* Br4Rb2S (I4/mmm): PBEsol+D3 m_e* 0.61 mₑ
* cesium manganese vanadium fluoride CsMnVF6 (P-31m): r²SCAN spin polarization around the Fermi energy 100 %, largest local magnetic moment (spin contribution) 4.299 Bohr magnetons
* A15 Cr3Si, (001) in-plane biaxial strain of +1%: r²SCAN-L V/N 11 A^3/atom [experiment: unstrained Cr3Si (Pm-3n): volume 11.81 Å³/atom (diffraction)]
* tetragonal CaO3Ti, under uniaxial strain of +0.75% in the [110] direction: r²SCAN+D3(BJ) V/N 11 A^3/atom [experiment: unstrained CaO3Ti (I4/mcm): volume 11.76 Å³/atom (298 K, diffraction)]
* Ti2SiGeO8 (I-4m2), on the lattice of Hf2SiGeO8: EV93 calculated E_gap 2.3 eV
* cesium thallium bismuth chloride Cs2TlBiCl6 (Fm-3m): LDA formation energy per atom -1.6 eV/atom
* Nb2S3Se7Sn3 (P3m1): r²SCAN+rVV10 formation energy per atom -0.7 eV/atom
* V3WSi2C6 (P3m1): MACE-MPA-0 (machine-learned potential) (remark: without LO-TO splitting) highest phonon wavenumber at q = 0 (without LO–TO splitting) 671 cm^-1
* intermetallic Pt2CuAl (P4/mmm): HSE V/N 14 A^3/atom
* intermetallic FeIr2Al3 (P4/mmm): MS0 net spin moment 0.0 Bohr magnetons per atom
* C28H32HgO9 (C2): MVS m_e* 2.39 mₑ
* nickel aluminum fluoride NiAlF6 (R-3): PBEsol+DMFT maximum long-time d-shell magnetic moment in the paramagnetic phase 2.818 Bohr magnetons, largest instantaneous d-shell magnetic moment 2.846 Bohr magnetons
* intermetallic Ca2CoPt3 (C2/m): r²SCAN formation energy per atom -0.8 eV/atom
* intermetallic Al8Pb (I4/mmm): r²SCAN+rVV10 calculated E_gap 0.0 eV
* intermetallic Ti3Pd2PtIn3 (P-62m), ε = +3.6% along [0001], all other strain components zero: HISS average DOS within approximately ±0.2 eV of the Fermi level 0.267 states/eV per atom, spin polarization around the Fermi energy -72.22 %, largest local magnetic moment (spin contribution) 1.093 Bohr magnetons
* In7GaP5Sb3 (R3m), +1.5% biaxial strain in the (0001) plane: r²SCAN energy relative to the unstrained structure 4.734 meV/atom, average of the two in-plane principal stresses (tension taken as positive) 1.739 GPa